DFT results

Task: estimate the BEEF-vdW result for TaB2 (Pmmn).
Answer: volume 11 Å³ per atom
In the lab, TaB2 (P6/mmm) shows a volume of 8.93 Å³/atom (diffraction).

Task: estimate the DFT-r2SCAN result for Ag3H2F (I4/mmm).
Answer: volume 13 Å³ per atom